ordered GaTe$_{0.5}$Se$_{0.5}$ [P$\bar{6}$m2, hexagonal] by PBEsol+D3 → shear modulus (Hill average) 19.41 GPa, Young's modulus (Hill average) 48.98 GPa, elastic constant C11 81.05 GPa, elastic constant C12 22.47 GPa, elastic constant C13 18.48 GPa, elastic constant C33 42.79 GPa
titanium dioxide-II [Pbcn, orthorhombic], -1% biaxial strain in the (010) plane by Buckingham (force field) → energy relative to the unstrained cell 2.331 meV/atom, mean in-plane stress, positive in tension -3.771 GPa
Ag$_2$Na$_2$Cl$_3$Br [Pmm2, orthorhombic], +2.4% biaxial strain in the (001) plane by PBE0@PBE → theoretical smallest direct gap 4.411 eV
PtS2 [P-3m1], -0.8% uniaxial strain along [1-100] by DFT-LDA (remark: without LO-TO splitting) → highest zone-center phonon 354 cm-1 [observed: PtS2 (P-3m1): highest zone-centre phonon 343 cm⁻¹ (film, Raman)]
manganese iron gallium oxide (Mn$_2$FeGaO$_5$) [P6$_3$/mmc, hexagonal] by PBE+U → largest spin moment on one atom 4.540 μB
Ga$_2$NAs [P3m1, trigonal] by r²SCAN → formation energy -0.20 eV/atom
3R-InCuO$_2$ by MACE-MPA-0 (machine-learned potential) → volume 14.4 Å³/atom [observed: volume 13.60 Å³/atom (diffraction)]
Li2FeO3 [C2/m], -1% biaxial strain in the (001) plane by vdW-DF → magnetic moment 0.33 μB/atom
lutetium pyrosilicate (Lu$_2$Si$_2$O$_7$) [Fd$\bar{3}$m, cubic], +1% uniaxial strain along [110], other dimensions held by GGA-PBEsol → energy relative to the unstrained cell 1.117 meV/atom, uniaxial stress, positive in tension 4.216 GPa
TaSi$_2$C$_3$ [Imm2, orthorhombic] by rev-vdW-DF2 → density 6.533 g/cm³, mean distance to the nearest neighbour 1.822 Å, lattice constant a 2.786 Å, lattice constant b 3.088 Å, lattice constant c 16.14 Å, mean distance from the Ta site to its 2 nearest neighbours 2.082 Å
Al$_3$As$_2$Sb [Cm, monoclinic] by HSE → theoretical smallest direct gap 1.819 eV
yttrium orthoaluminate (YAlO$_3$) [R32, rhombohedral] by r²SCAN → volume 11.4 Å³/atom [observed: YAlO3 (P63/mmc): volume 12.34 Å³/atom (diffraction)]
TlTiOSe [Pmm2, orthorhombic] by GGA-PBEsol (remark: doubtful) → mean distance from the Tl site to its 2 nearest neighbours 3.108 Å
barium strontium indium arsenide (BaSrIn$_4$As$_4$) [P$\bar{3}$m1, trigonal] by PET-OMat-S (machine-learned potential) → elastic constant C44 28.65 GPa
Cd$_3$Hg$_2$S$_2$Te$_3$ [Cm, monoclinic], +3% biaxial strain in the (001) plane by DFT-LDA → longest distance from Hg to its first shell of neighbours 2.807 Å, strain normal to the (001) plane -4.290 %
hcp iron [P6$_3$/mmc, hexagonal], +1% biaxial strain in the (0001) plane by PET-MAD-S 1.6 (machine-learned potential) (remark: without LO-TO splitting) → highest zone-center phonon 303 cm-1